Computed values

| Compound | Symmetry | Case | experiment | Method | Remark | Result |
|---|---|---|---|---|---|---|
| cubic Ir3Nb | Pm-3m | +3% uniaxial strain parallel to [110] | - | rev-vdW-DF2 | - | DOS near EF (about ±0.2 eV) 0.432 states/eV per atom; average band velocity magnitude at EF 5.801 10⁵ m/s; strain-induced change in total energy 20.32 meV per atom; σ (uniaxial, tension positive) 13.96 GPa |
| orthorhombic NiSn3N | Cmcm | - | - | HSE06 | - | DOS near EF (about ±0.2 eV) 0.291 states/eV per atom |
| tetragonal Al3VMn2 | P4/mmm | - | - | PBEsol | - | DOS near EF (about ±0.2 eV) 0.595 states/eV per atom; spin polarization P close to the Fermi level -21.70 %; GH 81.86 GPa; Young's modulus E in the Hill approximation 206.7 GPa; C11 308.0 GPa; C12 36.22 GPa |
| tetragonal PbSnIn2 | I-4m2 | - | - | SOGGA | - | DOS near EF (about ±0.2 eV) 0.532 states/eV per atom |
| tetragonal GaZr2Sb3 | P-4m2 | +3.6% [100]/[001] shear strain | - | HISS+SOC | - | DOS near EF (about ±0.2 eV) 0.294 states/eV per atom; strain-induced change in total energy 6.645 meV per atom; shear stress τ 2.415 GPa |
| A15 AuNb3 | - | +1.5% isotropic strain within the (111) plane | - | r2SCAN | - | DOS near EF (about ±0.2 eV) 1.399 states/eV per atom; strain-induced change in total energy 4.655 meV per atom; avg. in-plane stress (+ = tension) 2.946 GPa |
| tetragonal PtPd3 | I4/mmm | - | - | r2SCAN | - | DOS near EF (about ±0.2 eV) 1.965 states/eV per atom; average band velocity magnitude at EF 2.655 10⁵ m/s; intraband plasma frequency ωp (isotropic average) 6.754 eV; unscreened plasma energy in the basal plane 6.890 eV; c-axis unscreened plasma energy 6.472 eV; ⟨ρλ⟩ (orientational average) 4.617 10⁻¹⁶ Ω m² |
| NbNi3 | Pm-3m | - | - | WC | - | DOS near EF (about ±0.2 eV) 2.034 states/eV per atom; average band velocity magnitude at EF 1.516 10⁵ m/s |
| cubic Sc6Mg2N | Fm-3m | - | - | mBEEF | doubtful: the average over energy may be far from the value at the Fermi level itself, and can even change the other way | DOS near EF (about ±0.2 eV) 0.848 states/eV per atom |
| Pt5Ni | P4/mmm | - | - | r2SCAN+SOC | - | DOS near EF (about ±0.2 eV) 1.210 states/eV per atom; maximum local spin moment 0.960 μ_B; largest single-atom μ_orb (magnitude) 0.060 μ_B |
| cubic PdRuHf2 | Fm-3m | - | - | WC | - | DOS near EF (about ±0.2 eV) 0.751 states/eV per atom; average band velocity magnitude at EF 4.497 10⁵ m/s |
| orthorhombic Cu2GeSSe2 | Imm2 | - | - | TASK | - | DOS near EF (about ±0.2 eV) 0.134 states/eV per atom |
| NbPt2 | Immm | -1.6% biaxial strain in the (001) plane | - | PBEsol | - | DOS near EF (about ±0.2 eV) 0.493 states/eV per atom; average band velocity magnitude at EF 6.598 10⁵ m/s; strain-induced change in total energy 13.30 meV per atom; avg. in-plane stress (+ = tension) -8.800 GPa |
| Cu3Au-type Ni3Mn | - | +1.6% isotropic strain within the (001) plane | unstrained Ni3Mn (Pm-3m): ordered moment 3.2 μB (for Mn, ordered alloy) | r2SCAN | - | DOS near EF (about ±0.2 eV) 0.495 states/eV per atom; average band velocity magnitude at EF 4.621 10⁵ m/s; spin polarization P close to the Fermi level -28.32 %; maximum local spin moment 3.642 μ_B; strain-induced change in total energy 4.317 meV per atom; avg. in-plane stress (+ = tension) 3.622 GPa |
| orthorhombic FeB | Cmcm | - | FeB (Pnma): ordered moment 1.1 μB (for Fe, 4 K, magnetisation) | LDA | - | DOS near EF (about ±0.2 eV) 0.814 states/eV per atom; average band velocity magnitude at EF 2.712 10⁵ m/s; spin polarization P close to the Fermi level -46.51 %; maximum local spin moment 1.396 μ_B |
| Y2N | R-3m | on the lattice of In2N | - | HSE06 | - | DOS near EF (about ±0.2 eV) 0.590 states/eV per atom |